## rhombohedral ScIr2Ga4 (R-3m)
r²SCAN+D3(BJ)+SOC results
N(E) within ~0.2 eV of EF: 0.414 states/eV per atom

## AlSCl (P21/m), neutral S-on-Cl antisite, 48-atom cell
r²SCAN+D3(BJ) results
average outward relaxation of the first-neighbor shell around the defect: 0.013 Å
max. displacement of host atoms: 0.165 Å

## tetragonal LaPd8Ni4 (I4/mmm), neutral nickel vacancy (VNi), 26 atoms per supercell
GGA-PBEsol results
remark: doubtful: it relaxed to a cell whose proportions differ from the given one's by over 8%
N(E) within ~0.4 eV of EF: 1.312 states/eV per atom
spin polarization near the Fermi level: -36.66 %
total magnetization of the cell: 7.21 μ_B
maximum atom-resolved spin moment: 0.747 μ_B

## orthorhombic Co3Cu2Al8 (Cmmm), iron dopant on a cobalt site (FeCo) (8-fold site), 1 out of 6
GGA-PBEsol results
substitution energy E_sub: 0.8 eV

## triclinic K2Sb2STe3 (P1)
HSE results
ΔEf: -0.6 eV per atom

## orthorhombic Si4GeSn3 (Pmm2), neutral germanium vacancy (VGe), 32-atom supercell, referenced to the pure elements
GGA-PBEsol results
formation energy E_f: 1.6 eV

## tetragonal Zn5S4Te (100) (I-4), d_slab = 17.4 Å
HSE results
mean nearest-neighbour distance: 2.315 Å
film thickness t from the outermost nuclear positions: 17.03 Å
shortest interatomic distance: 2.138 Å

## BaCaZn4O6 (C2/m)
MACE-MPA-0 (machine-learned potential) results
ΔEf: -1.9 eV per atom

## Ti2V2GeSi (P4mm), Ta substituting for V, 1 in 8
HSE results
N(E) within ~0.4 eV of EF: 0.412 states/eV per atom

## AuSn3Sb (P21/c)
HISS results
calculated VBM–CBM gap: 0.0 eV

## trigonal BaMgBiH (11-20) (P3m1), d_slab = 9.6 Å
MS-PBEl results
remark: doubtful: it includes the strain energy of another functional's geometry
specific surface energy: 0.5 J m⁻²

## tetragonal Nb5Se4 (001) (I4/m), d_slab = 5.1 Å
r²SCAN results
specific surface energy: 1.3 J m⁻²

## tetragonal TaPO5 (P4/nmm)
r²SCAN results
V/N: 12 Å^3/atom
expt.: TaPO5 (P21/c): volume 14.08 Å³/atom (diffraction)

## cubic zirconium nitride
rev-vdW-DF2 results
N(E) within ~0.4 eV of EF: 0.325 states/eV per atom

## tetragonal TiNb (110) (P4/mmm), d_slab = 14.5 Å
vdW-DF-cx results
work function φ: 4.7 eV

## CsCl-type thorium monoselenide
HSE results
remark: doubtful: it includes the strain energy of another functional's geometry
ΔEf: -1.6 eV per atom